DFT results

## (11$\bar{2}$0)-oriented EuGe2-type calcium disilicide surface, 9.7 Å film
LDA results
remark: doubtful: it includes the strain energy of another functional's geometry
surface energy: 1.08 J/m²

## (11$\bar{2}$0)-oriented GaAlPSb surface (#160), 4.1 Å film
PBE results
ionization potential: 5.34 eV

## (100)-oriented HfPtGe$_{2}$ surface (#31), 7.7 Å film
r²SCAN results
density of states within about 0.2 eV of the Fermi level: 0.585 states/eV per atom

## In2PAs (P3m1), (11-20) surface, 8.4 Å film
revPBE results
electron affinity: 3.59 eV

## CdSn$_{2}$O$_{3}$ (#12)
PBE+D3(BJ) results
computed widest gap near the Fermi level: 1.255 eV
computed gap between filled and empty levels: 1.255 eV

## (001)-oriented Ta$_{3}$Ge$_{2}$Si$_{4}$ surface (#5), 20.0 Å film
PBE results
work function: 4.31 eV

## stannic oxide (SnO$_{2}$), (001) surface slab, about 8 Å thick
PBE+D3(BJ) results
electron affinity: 5.96 eV

## TiGe$_{2}$SiO$_{8}$ (#59)
LDA results
hole mass (harmonic mean over directions): 1.448 m_e

## Sc3RuC4 (Immm), (100) surface, 6.6 Å film
r2SCAN+D3(BJ)-ATM results
remark: doubtful: it includes the strain energy of another functional's geometry
surface energy: 2.46 J/m²

## Hf$_{2}$Sn$_{2}$Se$_{3}$S$_{5}$ (#8), two-dimensional (2D) nanosheet, 2 layers
PET-OMAD-S+D3(BJ) (machine-learned potential) results
cleavage energy: 0.59 J/m²

## TiNbGe$_{4}$ (#22)
PBE results
density of states within about 0.2 eV of the Fermi level: 0.358 states/eV per atom
shear modulus (Hill average): 86.57 GPa
Young's modulus (Hill average): 211.2 GPa

## Bi$_{2}$SeS$_{2}$ (#6)
PBE+D3(BJ) results
volume: 26.4 Å³ per atom

## arsenic(III) telluride (As$_{2}$Te$_{3}$), neutral Te on the As site in a sheet, 30-atom cell, Te-rich
LDA results
remark: doubtful: it includes the strain energy of another functional's geometry
formation energy: 1.18 eV

## platinum (Pt)
PBEsol results
Drude plasma energy (mean over directions): 8.882 eV
resistivity times mean free path, ρλ (mean over directions): 3.453 10⁻¹⁶ Ω m²
expt.: plasma energy 5.15 eV (Drude fit by eye to infrared optical constants)

## titanium aluminide (TiAl) (#12), (001) surface plane, 4.3 Å film
PBEsol results
mean distance to the nearest neighbour: 2.659 Å
distance between the film's outermost nuclei: 2.420 Å
shortest distance between two atoms: 2.620 Å

## CdGePAs (#160)
SevenNet-l3i5 (machine-learned potential) results
elastic constant C44: 14.82 GPa
Poisson's ratio (Hill average): 0.338
longitudinal speed of sound in a polycrystal: 3.801 km/s
transverse speed of sound in a polycrystal: 1.879 km/s
elastic Debye temperature: 212.9 K

## nickel (Ni)
PBE results
lattice constant a: 3.517 Å
density: 8.958 g/cm³
mean distance to the nearest neighbour: 2.487 Å
mean distance from Ni to its 12 nearest neighbours: 2.487 Å
expt.: a = 3.52 Å (cubic, 300 K), density 8.85 g/cm³ (fcc)

## Cd$_{2}$Zn$_{3}$S$_{3}$Se$_{2}$ (#160)
Stillinger-Weber (force field) results
remark: without LO-TO splitting
highest zone-center phonon frequency: 431 cm⁻¹

## GeGaSbTe$_{4}$, Al dopant on a Ge site in a sheet, 1 in 4
PBE results
remark: doubtful: it includes the strain energy of another functional's geometry
substitution energy: -0.74 eV

## titanium monoxide (TiO) (#189), (10$\bar{1}$0) surface plane, 15.6 Å film
PBE results
work function: 3.69 eV
expt.: TiO (phase not stated): work function 4.7 eV (photoemission spectroscopy)

## CdHgZnS$_{3}$ (#156), neutral S vacancy (next to 3 Cd and 1 Hg), under +2% of biaxial strain in the (0001) plane (on the ordered crystal's own axes), 24-atom cell
PBE results
mean outward shift of the defect site's first shell of neighbours: -0.219 Å
largest shift of a host atom: 1.530 Å

## RuCo$_{4}$Si$_{10}$ (#12)
r2SCAN+rVV10 results
density of states within about 0.4 eV of the Fermi level: 0.372 states/eV per atom

## Ta$_{2}$W$_{2}$GeSi$_{7}$ (#8), neutral Si vacancy (site 3 of 7), 36-atom cell
r²SCAN results
density of states within about 0.4 eV of the Fermi level: 0.290 states/eV per atom

## BaSi, (100) film, about 8 Å thick, with Sr for the outermost Ba
PBE results
density of states within about 0.2 eV of the Fermi level: 0.765 states/eV per atom

## AlInGa₂P₃As (No. 6)
PET-OMat-S (machine-learned potential) results
shear modulus (Hill average): 38.98 GPa
Young's modulus (Hill average): 98.15 GPa
energy of mixing from In2Ga2P3As and Al2Ga2P3As in the Amm2 structure: 11.85 meV/atom
Poisson's ratio (Hill average): 0.259
Vickers hardness (empirical estimate): 5.886 GPa
longitudinal speed of sound in a polycrystal: 5.426 km/s

## In2SeS (P4/mmm)
SCAN results
remark: doubtful: it includes the strain energy of another functional's geometry
energy of mixing from InSe and InS in the Fm-3m structure: 8.366 meV/atom

## HfZr4N5 (I4/m), (001) surface, 9.1 Å film
PBEsol results
surface energy: 1.71 J/m²

## (010)-oriented HfTiGe$_{2}$ surface (#38), 7.6 Å film
r2SCAN+rVV10 results
density of states within about 0.2 eV of the Fermi level: 0.677 states/eV per atom

## (11$\bar{2}$0)-oriented NiAuSn$_{2}$ surface (#164), 8.3 Å film
rSCAN results
remark: doubtful: it includes the strain energy of another functional's geometry
surface energy: 1.00 J/m²

## (11$\bar{2}$0)-oriented TiSi$_{3}$C$_{4}$ surface (#156), 6.3 Å film
HSE06 results
electron affinity: 3.60 eV

## AlGa2B3N3As3 (P-62m)
MACE-MPA-0+D3(BJ) (machine-learned potential) results
volume: 14.5 Å³ per atom

## NbRu$_{3}$Al$_{2}$ (#65), neutral B at an interstitial site, 24-atom cell
PBEsol results
largest shift of a host atom: 0.445 Å